Simulation summary

rhombohedral lutetium(III) selenide (Lu$_{2}$Se$_{3}$) in R$\bar{3}$m / r2SCAN+D4 / formation energy: -2.02 eV/atom
hexagonal YZrRe$_{3}$Os(11$\bar{2}$0) in P6$_{3}$mc / DFT-r2SCAN / E$_{surf}$: 2.61 J m-2
hexagonal Ni$_{6}$GeP$_{2}$ in P$\bar{6}$2m / DFT-r2SCAN / magnetic moment per atom: 0.00 Bohr magnetons per atom
PbGd8O13 in R-3m / DFT-HSE06 / calculated smallest direct band-gap energy E$_{g}$,dir: 3.26 eV
IrSbO3 in R-3, no. 148 / DFT-HSE06 / calculated smallest direct band-gap energy E$_{g}$,dir: 2.01 eV
orthorhombic Ti$_{2}$TaB$_{4}$ in Imm2 / DFT-r2SCAN / cell volume per atom: 9.9 A^3/atom
triclinic copper(I) vanadate (Cu$_{3}$VO$_{4}$) in P$\bar{1}$ / r2SCAN+U / cell volume per atom: 11.5 A^3/atom
rhombohedral Sc$_{2}$HfFe$_{5}$Co in R$\bar{3}$m / DFT-r2SCAN / magnetic moment per atom: 1.17 Bohr magnetons per atom
MgBe3(CO3)4 in C2 / DFT-HSE06 / calculated smallest direct band-gap energy E$_{g}$,dir: 8.16 eV
AsTe3 in R-3m / r2SCAN+rVV10 / modulus of rigidity: 12 GPa / Young's modulus E: 34 GPa
ThPtIn in P-62m / DFT-r2SCAN / calculated density: 12.88 g/cm3 / energy above the convex hull of competing phases: -56 meV atom⁻¹ / cohesive energy of the solid: 5.76 eV/atom / density of states at the Fermi level: 0.41 per eV per atom
monoclinic TcSi$_{22}$O$_{44}$(PO$_{4}$) in C2 / DFT-r2SCAN (remark: the magnetic order is undecided) / largest site-resolved magnetic moment: 2.15 μB / μ$_{0M}$: 0.05 T / energy of the lowest non-ferromagnetic order relative to the ferromagnetic state: 0.0 meV per magnetic atom
monoclinic AgCdGaTe$_{3}$(010) in Cm / r2SCAN+rVV10 / ionization potential (IP): 5.33 eV
Zr2N2Te in I4/mmm / DFT-HSE06 / formation energy: -1.51 eV/atom
triclinic La$_{5}$Al$_{3}$Ti$_{3}$O$_{18}$(011) in P$\bar{1}$ / DFT-r2SCAN / ionization potential (IP): 6.39 eV
monoclinic ordered Sn$_{0.75}$Ge$_{0.25}$O$_{2}$(110) in C2/c / DFT-r2SCAN / ionization potential (IP): 7.64 eV
rhombohedral Li$_{3}$SrMnN$_{3}$ in R$\bar{3}$ / DFT-r2SCAN / formation energy: -0.76 eV/atom
chalcopyrite BeGeN$_{2}$, F interstitial defect / r2SCAN, against HSE06's band edges / donor transition level below the conduction band minimum: 2.68 eV / acceptor ionisation energy (E$_{A}$ − E$_{V}$): 1.78 eV / ionisation energy of the defect's deepest level with respect to the closer band edge: 1.78 eV
LiMgCuAl in F-43m / RPA on RPBE's orbitals, for r2SCAN's lowest face / RPA surface energy: 1.06 J m-2
tetragonal Zn$_{2}$PI in I$\bar{4}$2d / DFT-r2SCAN / formation energy: -0.46 eV/atom
phenacite (beryllium silicate) / DFT-r2SCAN / ε$_{∞}$ (r2SCAN): 2.74
tetragonal Pt$_{2}$AuAl in P4/mbm / DFT-r2SCAN / bulk modulus: 201 GPa
CaSc2O4 in Fd-3m / r2SCAN, quasi-harmonic to first order / average linear CTE at 300 K (r2SCAN): 7.1 ×10⁻⁶ K⁻¹ / mean linear CTE (300–1000 K, r2SCAN): 8.6 ×10⁻⁶ K⁻¹ / average Grüneisen parameter at 300 K (r2SCAN): 1.26 / constant-volume thermal pressure coefficient at 300 K from the r2SCAN functional: 3.04 MPa/K
Mg2RuCl6 in R-3 / DFT-HSE06 / calculated smallest direct band-gap energy E$_{g}$,dir: 3.70 eV
rhombohedral Hf$_{2}$PS$_{2}$ in R$\bar{3}$m / r2SCAN+rVV10 / magnetic moment per atom: 0.00 Bohr magnetons per atom
SiTe2 in I-42d / a fit to the RPA's screening (on r2SCAN's bands) / inverse screening length μ: 1.15 Å⁻¹
orthorhombic Ca$_{3}$Cu$_{12}$NiO$_{16}$ in Fmm2 / DFT-r2SCAN / calculated density: 5.85 g/cm3 / energy above the convex hull of competing phases: 62 meV atom⁻¹ / cohesive energy of the solid: 4.43 eV/atom
orthorhombic Li$_{2}$SnTeO$_{6}$ in Pnn2 / r2SCAN+rVV10 / cell volume per atom: 10.8 A^3/atom; vs experiment: volume 10.89 Å³/atom (diffraction)
triclinic trivanadium tetrasulfide (V$_{3}$S$_{4}$) in P1 / DFT-r2SCAN / calculated density: 3.72 g/cm3 / energy above the convex hull of competing phases: 80 meV atom⁻¹ / cohesive energy of the solid: 4.91 eV/atom / density of states at the Fermi level: 0.20 per eV per atom
trigonal Co$_{3}$Ni$_{2}$CuTe$_{2}$ in P3m1 / DFT-r2SCAN / calculated density: 7.52 g/cm3 / energy above the convex hull of competing phases: 87 meV atom⁻¹ / cohesive energy of the solid: 4.01 eV/atom / density of states at the Fermi level: 0.65 per eV per atom
HfTiTaC2N (10-14) in P6_3mc / DFT-r2SCAN / E$_{surf}$: 2.74 J m-2
tetragonal magnesium indium sulfide (MgIn$_{2}$S$_{4}$) in I$\bar{4}$2m / DFT-HSE06 / formation energy: -0.94 eV/atom